First-principles data

When ZrTiN2 (C2/m) is calculated with DFT (LDA), the computed band gap is 0.00 eV.
We ran DFT-HSE06 on the (10-10) surface of hexagonal-diamond germanium (P6<sub>3</sub>/mmc, No. 194) (slab thickness 10.4 Å, H-passivated) and found that its computed band gap is 1.41 eV.
Measurements on SnS2 (P-3m1) find an optical gap of 2.29 eV (300 K, piezoreflectance). We ran DFT-PBEsol on tin(IV) sulfide (Fd-3m, No. 227) and found that its computed band gap is 1.07 eV.
When AgGaS2 (I-42d) is measured, the band gap is 2.64 eV (chalcopyrite, 298 K, direct). When tetragonal silver thiogallate is calculated with DFT-PBEsol, the computed band gap is 0.74 eV.
We ran GW (G₀W₀@PBE) on ordered LiTa<sub>0.5</sub>Nb<sub>0.5</sub>O<sub>3</sub> (R3, No. 146) and found that its computed band gap is 5.04 eV.
When a slab model of the (11-20) surface of cadmium sulphide (~8 Å thick, outermost S replaced by Te) is calculated with BLYP, the computed band gap is 1.83 eV.
As measured, Si0.5Ge0.5 (alloy, amorphous) has an optical gap of 1.43 eV (film, hydrogenated a-Si,Ge:H, about 50 at.% Ge, magnetron sputtered, Tauc plot). When the (110) surface of zinc-blende Si<sub>0.5</sub>Ge<sub>0.5</sub> (slab thickness 5.9 Å, H-passivated) is calculated with DFT-PBEsol, the computed band gap is 1.44 eV.
When tetragonal scheelite BiVO4 (I41/a) is calculated with DFT-PBE, the computed band gap is 2.09 eV.